Calculated properties

formula & symmetry & case & method & remark & result & measured \\
\hline
Mo-Fe-Cu-Mg compound MoFeCuMg & P4mm & - & DFT (PBE) & doubtful: it includes the strain energy of another functional's geometry & heat of formation 0.29 eV per atom & - \\
NaTl-type LiZn & Fd-3m & - & DFT-LDA & - & V/N 13.0 Å^3/atom & volume 15.14 Å³/atom (diffraction) \\
SnGe3Te4 & Cm & -1.5% biaxial strain in the (001) plane & AM05 & doubtful: this method may have relaxed the cell to another structure than the given one & V/N 27.5 Å^3/atom & - \\
hafnium vanadium tantalum nitride (HfVTaN3) & P3m1 & - & DFT-LDA & - & heat of formation -1.61 eV per atom & - \\
Mn3Fe3Sn2 & P-6m2 & - & r2SCAN meta-GGA & - & DOS near E_F (about ±0.2 eV) 0.694 states/eV per atom; near-E_F spin polarization -30.35 %; maximum local spin moment 2.797 μB & - \\
3C-SiC & F-43m & - & HSE03 & - & computed band gap E_g 2.03 eV & band gap 2.3 eV (β (cubic, 3C)) \\
Ge2SeTe & P2_1/m & +1.2% shear strain between [010] and [100] & HSE06@PBE & - & computed band gap E_g 0.52 eV & - \\
Fe-Co-Tl-Ga compound Fe2Co4TlGa & R-3m & - & PET-OMat-S (machine-learned potential) & - & G_H 58.05 GPa; aggregate Young's modulus Y (VRH) 155.1 GPa; C11 266.4 GPa; C12 111.1 GPa; C13 107.5 GPa; C33 236.7 GPa & - \\
tantalum niobium oxide (TaNbO5) & Pm & +2% biaxial strain in the (010) plane & DFT-LDA & - & computed smallest valence-to-conduction band gap at the same k-point 2.414 eV & - \\
spinel MgGa2O4 & - & +3% biaxial strain in the (001) plane & revPBE & - & computed band gap E_g 2.68 eV & - \\
Ca4PNbS8 & C2/m & - & revPBE & doubtful: it includes the strain energy of another functional's geometry & heat of formation -1.26 eV per atom & - \\
SC16 AlAs & - & - & PBE+D3(BJ) & - & Hill-averaged Poisson ratio 0.244; empirical Vickers hardness estimate 6.648 GPa; longitudinal sound speed in the polycrystalline material 5.667 km/s; v_t (polycrystal) 3.296 km/s; elastic Debye temperature θ_D 395.4 K & AlAs (F-43m): Poisson's ratio 0.27, longitudinal speed of sound 5.7 km/s (approximate, derived from GaAs/AlAs superlattice line frequencies with elastic model, along growth axis, Raman folded acoustic phonons); AlAs (sphalerite, F-43m): Debye temperature 400 K; AlAs (zincblende, F-43m): Vickers hardness 5 GPa \\
titanium tungsten nitride (TiWN2) & P-6m2 & +1% biaxial strain in the (0001) plane & r2SCAN meta-GGA & doubtful: the average over energy may be far from the value at the Fermi level itself, and can even change the other way & DOS near E_F (about ±0.2 eV) 0.430 states/eV per atom & - \\
α-cristobalite-like CO2 & - & -2.4% biaxial strain in the (001) plane & DFT (PBEsol) & without LO-TO splitting & highest optical phonon frequency at Γ 1251 cm⁻¹ & CO2 (alpha-CO2 (cubic), Pa-3): highest zone-centre phonon 2344 cm⁻¹ (film, 65 K, infrared transmission spectroscopy) \\
HfO2 & C2/m & - & DFT (PBE) & - & V/N 14.5 Å^3/atom & HfO2 (P21/c): volume 11.53 Å³/atom (diffraction) \\
rubidium iron telluride (RbFeTe2) & C2/c & +1.5% biaxial strain in the (100) plane & WC & - & net magnetization 0.00 Bohr magnetons per atom & - \\
Nb3SnS6Se2 & Pm & - & r2SCAN+rVV10 & - & DOS near E_F (about ±0.4 eV) 0.487 states/eV per atom & - \\
Te & Pm-3m & at 3 GPa & DFT (PBEsol) & - & DOS near E_F (about ±0.2 eV) 0.548 states/eV per atom & - \\
FeNbS4 & P-6m2 & - & PBE+D3(BJ) & - & V/N 17.1 Å^3/atom & - \\
alpha-Si3N4 & P31c & - & HSE06@PBE & - & computed band gap E_g 6.13 eV & optical gap 5.6 eV (powder, diffuse reflectance edge) \\
scandium gallium nitride (Sc6GaN7) & Immm & -0.5% biaxial strain in the (001) plane & DFT (PBEsol) & doubtful: the gap is so narrow that the bands may be crossed or inverted & computed smallest valence-to-conduction band gap at the same k-point 0.358 eV & - \\
AgCrZrS4 & P2/m & - & PET-OMat-S (machine-learned potential) & - & heat of formation -0.93 eV per atom & - \\
GaAlSb2 & P-4m2 & +2% uniaxial strain along [110] & DFT (PBE) & - & V/N 30.3 Å^3/atom & - \\
TiSn3S7Se & - & two-dimensional (2D) nanosheet & AM05 & - & computed smallest valence-to-conduction band gap at the same k-point 0.473 eV & - \\
In-Sn compound In3Sn & Cm & - & MACE-MPA-0 (machine-learned potential) & doubtful: it relaxed to a cell whose proportions differ from the given one's by over 8%; without LO-TO splitting & highest optical phonon frequency at Γ 132 cm⁻¹ & - \\
PbZnSSe & Pmm2 & - & MACE-MPA-0 (machine-learned potential) & without LO-TO splitting & highest optical phonon frequency at Γ 222 cm⁻¹ & - \\
calcium cobalt oxide (CaCo2O4) & Pnma & +0.5% uniaxial strain along [100] & r2SCAN meta-GGA & - & V/N 9.4 Å^3/atom & - \\
Ge3SiO8 & C2/m & - & DFT (PBEsol) & - & unit cell dimension a 8.723 Å; b-axis length 5.672 Å; c 4.378 Å; volumetric mass density 5.734 g/cc; average nearest-neighbor distance 1.827 Å; β (conventional cell) 90.20 deg & - \\
indium gallium aluminum arsenide (InGa2Al2As5) & I-4m2 & +2% biaxial strain in the (001) plane & DFT (PBEsol) & - & unit cell dimension a 4.150 Å; c 28.19 Å; volumetric mass density 4.670 g/cc; average nearest-neighbor distance 2.495 Å; shortest Ga–neighbor distance in the first coordination shell 2.480 Å; distance from gallium to the furthest atom in its first coordination sphere 2.489 Å & - \\
IrCo3Si4 & R3 & - & rVV10 & - & C44 90.19 GPa; Hill-averaged Poisson ratio 0.314; longitudinal sound speed in the polycrystalline material 6.313 km/s; v_t (polycrystal) 3.289 km/s; elastic Debye temperature θ_D 481.4 K & - \\
Bi2O3 & Fd-3m & +1% biaxial strain in the (111) plane, other dimensions held & HSE06@PBE & - & computed band gap E_g 3.95 eV & unstrained Bi2O3 (tetragonal): band gap 2.78 eV \\
cadmium beryllium selenide (Cd2BeSe3) & P3m1 & - & DFT (PBEsol) & doubtful & static dielectric constant κ 10.8 & - \\